Within hybrid DFT (HSE06), the (11-20) face of Al3 In1 P2 Sb2 (No. 160) (6.3 Å film) is found to have a calculated lowest direct bandgap of 0.814 eV.
The (110) face of calcium pyrovanadate (Ca2V2O7) (No. 12) (11.2 Å film) was studied in GW (G0W0 from PBE), where its calculated lowest direct bandgap equals 6.624 eV. Experimentally, bulk Ca2V2O7 (P-1) has a band gap of 2.67 eV (powder, UV-visible absorption edge).
The (100) face of Cs2 H4 Ni1 (No. 139) (6.1 Å film) was studied in hybrid DFT (HSE06), where its calculated lowest direct bandgap equals 3.010 eV.
Within HISS, the (001) surface of ScBiO3 (P21/c) (11.3 Å film) is found to have a calculated lowest direct bandgap of 4.695 eV.
Within DFT (PBEsol), S4 Sn1 Zr1 (No. 4) is found to have a calculated lowest direct bandgap of 0.873 eV.
A sheet of SiSSe (P21/c) (3 layers) was studied in HSE06+D3 (remark: doubtful: the cell may not be fully relaxed), where its calculated lowest direct bandgap equals 4.016 eV.
Within hybrid DFT (HSE06), the (100) surface of HgS (Pmn21) (15.3 Å film) is found to have a calculated lowest direct bandgap of 1.604 eV. In the lab, bulk HgS (α (cinnabar, hexagonal), P3121) shows a band gap of 2.0 eV.
Within DFT (r2SCAN), the (110) face of zircon-type ytterbium orthovanadate (7.4 Å film) (remark: 4f levels left out; 4f moments left out) is found to have a calculated lowest direct bandgap of 3.004 eV. In the lab, bulk YbVO4 (I41/amd) shows a band gap of 3.79 eV (optical absorption).
Within DFT (r2SCAN), Sn2O3 (R-3) is found to have a calculated lowest direct bandgap of 2.979 eV.
Within hybrid DFT (HSE06), the (11-20) face of Cd2 Hg1 S1 Se2 (No. 156) (10.6 Å film) is found to have a calculated lowest direct bandgap of 1.752 eV.
Within HISS, the (001) face of Se3 Ta1 Tl1 (No. 62) (22.1 Å film) is found to have a calculated lowest direct bandgap of 1.183 eV.
RbO4Br (Pnma) was studied in hybrid DFT (HSE06), where its calculated lowest direct bandgap equals 5.979 eV.